Calculated properties

DFT (r2SCAN) run on TiS2 (P-3m1) finished: cell volume per atom = 20.2 Å³/atom; vs expt.: volume = 18.96 Å³/atom (diffraction)
DFT (r2SCAN) run on cubic dititanium carbide finished: cell volume per atom = 13.3 Å³/atom
r²SCAN+rVV10 run on Pb₃Sb₈ (R3̄m) finished: cell volume per atom = 31.4 Å³/atom
DFT (r2SCAN) run on Sr4Al6O12S (I-43m) finished: cell volume per atom = 17.3 Å³/atom
DFT (r2SCAN) run on CaPtIn2 (Cmcm) finished: cell volume per atom = 22.6 Å³/atom
DFT (r2SCAN) run on Ga₂VO₄ (Imma) finished: cell volume per atom = 10.4 Å³/atom
DFT (r2SCAN) run on DyCuSn₂ (Cmcm) finished: cell volume per atom = 22.6 Å³/atom
DFT (r2SCAN) run on YNiRh2Si2 (Imma) finished: cell volume per atom = 15.0 Å³/atom
DFT (r2SCAN) run on Y₅Au₂ (C2/c) finished: cell volume per atom = 28.3 Å³/atom
hybrid DFT (HSE06) run on Sb₅O₇I (Pnn2) finished: cell volume per atom = 20.8 Å³/atom; vs expt.: Sb5O7I (P21/c): volume = 19.20 Å³/atom (diffraction)
r²SCAN+rVV10 run on AuSn₅As₄ (I4/mmm) finished: cell volume per atom = 23.3 Å³/atom
DFT (r2SCAN) run on PrVGe₃ (P6₃/mmc) finished: cell volume per atom = 19.4 Å³/atom
DFT (r2SCAN) run on Ti₂NbGe₂ (P4/mbm) finished: cell volume per atom = 16.1 Å³/atom
HSE06+D3 run on zircon-type lanthanum vanadate finished: cell volume per atom = 14.8 Å³/atom; vs expt.: LaVO4 (P21/c): volume = 13.90 Å³/atom (293 K, diffraction)
DFT (r2SCAN) run on RbSH (P21/m) finished: cell volume per atom = 26.6 Å³/atom
hybrid DFT (HSE06) run on LiLa4AlO8 (Cmmm) finished: cell volume per atom = 12.8 Å³/atom